Computed values

1. orthorhombic CuIr2O5 in Pmma, No. 51: DFT (r2SCAN) formation energy -0.85 eV per atom
2. Fe4VSe5 in P21/m: r²SCAN+rVV10 formation energy -0.49 eV per atom
3. trigonal HgBrF2 in P-3m1, No. 164: DFT (r2SCAN) formation energy -1.14 eV per atom
4. hexagonal GaReI6 in P6322, No. 182: r²SCAN+rVV10 formation energy -0.19 eV per atom
5. trigonal Zn3O in P3, No. 143: DFT (r2SCAN) formation energy -0.77 eV per atom
6. cubic Os2FeSi in Fm-3m, No. 225: DFT (r2SCAN) formation energy -0.16 eV per atom
7. orthorhombic MgZnSe2 in Pmn21, No. 31: r²SCAN+rVV10 formation energy -1.13 eV per atom
8. monoclinic CoPtGa2Te6 in Pm, No. 6: r²SCAN+rVV10 formation energy -0.33 eV per atom
9. monoclinic Pd2SnRuTe6 in P2/m, No. 10: r²SCAN+rVV10 formation energy -0.34 eV per atom
10. HfTiO4 in P21/c, no spin: DFT (r2SCAN) formation energy -3.54 eV per atom; vs observed: HfTiO4 (orthorhombic alpha-PbO2 type, disordered, Pbcn): formation enthalpy -2034 kJ/mol (powder, 298 K, oxide-melt solution calorimetry with tabulated oxide enthalpies)
11. monoclinic Au2TaF3 in C2/c, No. 15: DFT (r2SCAN) formation energy -2.04 eV per atom
12. triclinic Cs4SnGe8 in P1, No. 1: DFT (r2SCAN) formation energy -0.21 eV per atom
13. hexagonal TaSn in P6/mmm, No. 191: DFT (r2SCAN) formation energy 0.02 eV per atom
14. hexagonal SrHf2CoP4 in P63mc, No. 186: DFT (r2SCAN) formation energy -1.10 eV per atom
15. monoclinic FrFe2Cl7 in P2/c, No. 13: r²SCAN+U formation energy -1.30 eV per atom
16. triclinic ZrWMoO7 in P-1, No. 2: DFT (r2SCAN) formation energy -2.65 eV per atom
17. triclinic GeSb2Se7 in P1, No. 1: r²SCAN+rVV10 formation energy -0.20 eV per atom
18. hexagonal Si3BN5 in P63/mmc, No. 194: DFT (r2SCAN) formation energy -1.04 eV per atom
19. MgFeAg2 in Pmma: DFT (r2SCAN) formation energy -0.07 eV per atom
20. cubic Mn2ZrGa in Fm-3m, No. 225: DFT (r2SCAN) formation energy -0.19 eV per atom
21. NiAl3O4(OH)4 in P21: r²SCAN+U formation energy -2.17 eV per atom
22. orthorhombic La2Fe4SnGe3 in Amm2, No. 38: DFT-PBEsol formation energy -0.41 eV per atom
23. monoclinic CuAuCrO5 in C2/m, No. 12: r²SCAN+U formation energy -0.94 eV per atom
24. tetragonal ScW2Ge in I41/amd, No. 141: DFT (r2SCAN) formation energy -0.24 eV per atom
25. monoclinic CrRuSbO7 in Cc, No. 9: r²SCAN+U+rVV10 formation energy -1.53 eV per atom
26. monoclinic MgIrAs2Se6 in P21/m, No. 11: r²SCAN+rVV10 formation energy -0.45 eV per atom
27. tetragonal Li3In3Sn5 in P-42m, No. 111: r²SCAN+rVV10 formation energy -0.22 eV per atom
28. MnCuPo2 in P4/nmm: DFT (r2SCAN) formation energy -0.11 eV per atom
29. hexagonal W2Mo2Mn3 in P6/mmm, No. 191: DFT (r2SCAN) formation energy 0.11 eV per atom
30. hexagonal Ta3Al3Bi4 in P6/mmm, No. 191: r²SCAN+rVV10 formation energy 0.27 eV per atom
31. monoclinic SrCuAsF7 in P21/c, No. 14: DFT (r2SCAN) formation energy -2.71 eV per atom
32. trigonal ZrSi2S6 in P-3m1, No. 164: r²SCAN+rVV10 formation energy -0.94 eV per atom